DFT results

According to DFT (PBE), a neutral W-on-Mo antisite in WMoSe2Te2 in P-6m2 (24-atom cell, from the pure elements) (remark: doubtful: it includes the strain energy of another functional's geometry) has an E_f of 0.61 eV.
At the DFT (PBEsol) level, a Bi-on-W substitution in TaTiW2 in P2/m, #10 (12.5% Bi) shows a N(E) within ~0.4 eV of E_F of 0.916 states/eV per atom.
According to WC, the (1 1 0) face of zinc-blende CSn (5.4 Å film, hydrogen-capped) has a CBM depth below vacuum of 2.35 eV.
According to vdW-DF-C09, GeHfNbO8Si in I-4m2, #119 has a N(E) within ~0.4 eV of E_F of 0.330 states/eV per atom.
At the DFT-LDA level, the (0 1 0) face of MgPbS2 in Pmmn, #59 (17.1 Å film) (remark: doubtful: it includes the strain energy of another functional's geometry) shows an E_surf of 0.25 J/m2.
According to LAK, a neutral Nb-on-vanadium antisite defect in N3NbTaV in P3m1, #156 (24-atom cell) has a N(E) within ~0.4 eV of E_F of 0.086 states/eV per atom.
At the PET-OMat-S (machine-learned potential) level, a neutral Al-on-P antisite (site 2 of 2) in In3Al2P2As3 in Cm (30-atom cell, from the pure elements) shows an E_f of 2.79 eV.
At the DFT (PBEsol) level, a (010) surface slab of As3Nb2P (about 8 Å thick (on the ordered crystal's own axes), with Sb for the outermost As) shows a N(E) within ~0.2 eV of E_F of 0.553 states/eV per atom.
According to GFN1-xTB (tight binding), a neutral C vacancy defect (site 1 of 6) in C6Si5Sn in Cm, #8 (36-atom cell) has a calculated energy gap between occupied and unoccupied states of 0.000 eV.
At the DFT (PBE) level, the (0 0 1) face of MnS2 in Pa-3, #205 (10.9 Å film) (remark: doubtful: it includes the strain energy of another functional's geometry) shows an E_surf of 0.88 J/m2.
According to DFT (PBEsol), Ag4GePb2S8Si in C2, #5 has a mass density of 5.391 g/cc, an average nearest-neighbor distance of 2.320 Å, a cell parameter a of 7.405 Å, a b-axis length of 14.20 Å, a unit cell dimension c of 7.048 Å and a conventional unit cell angle β of 90.09 deg.
At the r2SCAN meta-GGA level, N6Nb4TaV in Amm2, #38 shows a V/N of 10.3 Å^3/atom.
At the DFT (PBEsol) level, a neutral In-on-Al antisite defect in AlGa2InO6 in R3, #146 (40-atom cell, from the pure elements) shows an E_f of 4.15 eV.
According to RPBE, B3CIr6LuY in P-6m2, #187 (remark: doubtful: the cell and its end members may not have kept one structure) has a LuYIr6B4–LuYIr6C4 mixing energy (P6/mmm endmembers as reference) of -6.361 meV/atom.
According to r²SCAN+D3(BJ), a two-dimensional (2D) nanosheet of 4H-CdI2 (1 layer) has a cleaving energy of 0.19 J/m2.
At the GLLB-SC level, CaTe2 in Pa-3 shows an effective mass of electrons of 1.03 m₀.
At the r2SCAN meta-GGA level, O4TaY in P2_1, #4 (remark: doubtful: it includes the strain energy of another functional's geometry) shows a ΔH_f of -3.48 eV per atom. In experiments on O4TaY (M' monoclinic, P2/c), the formation enthalpy is -2067 kJ/mol (powder, 298 K, oxide melt solution calorimetry with literature oxide enthalpies).
At the DFT-LDA level, the (0 0 1) face of GeO4Si in P-42_1m, #113 (11.2 Å film) shows a CBM depth below vacuum of 5.70 eV.
At the r2SCAN meta-GGA level, BaFe2O8P2 in P-1, #2 shows a maximum atom-resolved spin moment of 3.656 μB. In experiments on BaFe2O8P2 (R-3), the ordered moment is 5 μB (for Fe, powder neutron diffraction).
According to PET-OMat-S (machine-learned potential), the (1 0 0) face of B2CoW2 in Immm, #71 (4.7 Å film) has an E_surf of 3.99 J/m2.
According to r²SCAN+rVV10, a P-on-Se substitution (next to 3 Hf) in HfS2Se2Zr in P3m1, #156 (1 in 8) (remark: doubtful) has a total spin magnetic moment of the cell of 0.224 μB and a maximum atom-resolved spin moment of 0.045 μB.
According to DFT (PBEsol), a neutral Ta-on-Nb antisite defect (site 1 of 3) in N4Nb3Ta in Pmm2, #25 (32-atom cell, from the pure elements) has an E_f of 0.03 eV.
According to DFT (PBE), a neutral O vacancy defect (next to 2 Zr) in Ba2HfO6Zr in P4/mmm, #123 (30-atom cell) has a calculated maximum gap around the Fermi energy of 2.760 eV and a calculated energy gap between occupied and unoccupied states of 0.337 eV.
According to DFT (PBE), CoNiSi2V2 in P-4m2, #115 (remark: doubtful) has a N(E) within ~0.4 eV of E_F of 0.720 states/eV per atom and a spin polarization P close to the Fermi level of 41.70 %.